tetragonal CuMn2Al3 (P4/mmm, No. 123) was studied in PBEsol+SOC, where its electronic DOS in a window of about ±0.2 eV centered on the Fermi energy equals 0.505 states/eV per atom, its maximum local spin moment equals 2.127 μ_B and its maximum absolute m_orb over all atomic sites equals 0.029 μ_B.
Within DFT (PBEsol), AlGaN2 (P3m1) (+2.4% uniaxial strain along [0001]) is found to have a volume of 11.1 Å3/atom.
Fe4Co4PtNi (Amm2) (at 5 GPa) was studied in DFT (PBEsol), where its volume equals 11.0 Å3/atom.
monoclinic Cd6S2Se3Te (Cm, No. 8) (-1.6% biaxial strain in the (001) plane) was studied in DFT-LDA, where its volume equals 27.1 Å3/atom.
orthorhombic TaNbNi (Fmmm, No. 69) was studied in r2SCAN meta-GGA, where its electronic DOS in a window of about ±0.2 eV centered on the Fermi energy equals 0.982 states/eV per atom.
Within r2SCAN meta-GGA, monoclinic Pb3SiC (Cm, No. 8) is found to have a density of 8.332 g/cm³, a ⟨dNN⟩ of 2.389 Å, a lattice parameter a of 12.87 Å, a lattice parameter b of 3.662 Å, a length of lattice vector c of 11.26 Å and a conventional-cell β of 96.16 degrees.
Within HSE06 hybrid DFT, orthorhombic Al8P5Sb3 (Amm2, No. 38) is found to have a longitudinal sound velocity vl (polycrystalline) of 6.355 km s⁻¹, a transverse sound velocity vt of the polycrystalline aggregate of 3.609 km s⁻¹ and an elastic-constant Debye temperature TD of 417.1 K.
Within PBEsol+DMFT, AgNiI4 (C2) is found to have a largest persistent d-electron local moment in the paramagnet of 0.460 μ_B, a largest instantaneous d-shell moment m_inst of 1.052 μ_B and a QP mass enhancement of 1.400.
rhombohedral Hg5Mg2Te7 (R-3m, No. 166) was studied in BEEF-vdW (remark: doubtful: the average over energy may be far from the value at the Fermi level itself, and can even change the other way), where its electronic DOS in a window of about ±0.4 eV centered on the Fermi energy equals 0.460 states/eV per atom.
Within r²SCAN0, rhombohedral Mg3S2Se (R3m, No. 160) is found to have a calculated energy gap of 4.87 eV.
LaLuO3 (R-3c) was studied in DFT (PBEsol), where its volume equals 14.5 Å3/atom.
orthorhombic HNiO2 (Pmn21, No. 31) was studied in PBEsol+DMFT, where its largest persistent d-electron local moment in the paramagnet equals 0.777 μ_B, its largest instantaneous d-shell moment m_inst equals 1.392 μ_B and its QP mass enhancement equals 2.793.
Within DFT (PBEsol), hexagonal YZn2Ga6 (P6/mmm, No. 191) (on the lattice of YAl2Ga6) is found to have an electronic DOS in a window of about ±0.2 eV centered on the Fermi energy of 0.418 states/eV per atom.
tetragonal Sc5P4S (I4/mmm, No. 139) (at 3 GPa) was studied in EV93, where its electronic DOS in a window of about ±0.2 eV centered on the Fermi energy equals 0.197 states/eV per atom.
trigonal CaSrSc4O8 (P-31m, No. 162) was studied in DFT (PBEsol), where its lowest zone-center optical phonon frequency (negative if imaginary) equals -152.5 1/cm.
monoclinic FeSe2I (C2/m, No. 12) was studied in DFT (PBEsol), where its volume equals 22.4 Å3/atom.
Within DFT (PBEsol), orthorhombic Fe5BiSe4 (Immm, No. 71) (remark: not the ground state; doubtful: it relaxed to a cell whose proportions differ from the given one's by over 8%) is found to have a formation enthalpy of 0.22 eV per atom.
Within PET-MAD-S 1.6 (machine-learned potential), Sc5Pb4 (C2/m) is found to have a B0 of 58 GPa.
rhombohedral Co (R-3m, No. 166) was studied in PET-OMat-S (machine-learned potential), where its volume equals 10.8 Å3/atom. In experiments on Co (Fm-3m), the volume is 11.13 Å³/atom (diffraction).
triclinic Fe3As2O8 (P-1, No. 2) (-2% biaxial strain in the (001) plane) was studied in r²SCAN+rVV10, where its total magnetic moment per atom equals 0.92 μ_B/atom.
Within MS0, trigonal Fe2Sn (P-3m1, No. 164) (spins ferromagnetic) (remark: doubtful: it includes the strain energy of another functional's geometry) is found to have a formation enthalpy of 0.07 eV per atom.
NiRu2Cu5 (Pmmm) was studied in DFT (PBEsol), where its electronic DOS in a window of about ±0.2 eV centered on the Fermi energy equals 0.909 states/eV per atom.
monoclinic V2Pt2S6TeSe (Cm, No. 8) (on the lattice of Nb2Pt2S6TeSe) was studied in r2SCAN meta-GGA, where its electronic DOS in a window of about ±0.4 eV centered on the Fermi energy equals 0.288 states/eV per atom, its degree of spin polarisation around EF equals 54.85 % and its maximum local spin moment equals 1.227 μ_B.
MgCdZn2S4 (I-4m2) was studied in r2SCAN meta-GGA, where its formation enthalpy equals -0.91 eV per atom.